{"formula": "SnSi3C2Ge2", "sg": "Pmm2", "case": "point defect P_C (next to 4 Si), 1/8 substitution", "xc": "PBEsol", "remark": "doubtful", "lattice parameter c [Å]": 10.97}
{"formula": "TlAlPt4P3I3", "sg": "P3m1", "xc": "PBEsol", "remark": "doubtful", "lattice parameter c [Å]": 5.529}
{"formula": "CdBaAsF", "sg": "P4/nmm", "xc": "r2SCAN", "remark": "doubtful", "lattice parameter c [Å]": 9.576, "experimental value": "c = 9.547 Å (powder)"}
{"formula": "ordered Hf0.5Zr0.5O2", "sg": "I-4m2", "case": "point defect F_O (next to 1 Hf and 2 Zr), 25% F doping", "xc": "PBEsol", "remark": "doubtful", "lattice parameter c [Å]": 10.68, "ΔV/V (per-atom volumes) [%]": 4.247}
{"formula": "Pt3TeSe5", "sg": "P3m1", "xc": "r2SCAN+D3(BJ)", "remark": "doubtful", "lattice parameter c [Å]": 15.51}
{"formula": "Zn2Ni2SbAs", "sg": "P4mm", "case": "point defect Si_As, 1/4 substitution", "xc": "PBEsol", "lattice parameter c [Å]": 6.859, "⟨d_NN⟩ (dopant site, 5-fold coordination) [Å]": 2.398, "ΔV/V (per-atom volumes) [%]": 1.494}
{"formula": "ordered CdSe0.5Te0.5", "sg": "R3m", "case": "point defect Sb_Te, -2.4% (0001) biaxial strain ({111} of the parent cubic lattice), 1 out of 7 replaced", "xc": "PBEsol", "remark": "doubtful", "lattice parameter c [Å]": 22.21}
{"formula": "GeBiSbTe4", "sg": "R3m", "case": "point defect Se_Te (next to 3 Bi), 1/16 substitution", "xc": "r2SCAN+rVV10", "remark": "doubtful: two programs disagree under rev-vdW-DF2", "lattice parameter c [Å]": 41.71}
{"formula": "BiGa", "sg": "P4/nmm", "case": "point defect Cd_Ga, 25% Cd doping", "xc": "PBE", "remark": "doubtful", "lattice parameter c [Å]": 5.171}
{"formula": "ZrHfGeSiO8", "sg": "I-4", "xc": "PBE", "remark": "doubtful", "lattice parameter c [Å]": 10.61}
{"formula": "Ruddlesden–Popper FeSr2O3F", "case": "point defect N_O (next to 1 Fe), 16.7% N doping", "xc": "PBE", "remark": "doubtful", "lattice parameter c [Å]": 13.29}
{"formula": "alpha-cristobalite SiO2", "sg": "P41212", "xc": "PBEsol", "remark": "doubtful", "lattice parameter c [Å]": 6.976, "experimental value": "a = 4.97, c = 6.92 Å (α cristobalite)"}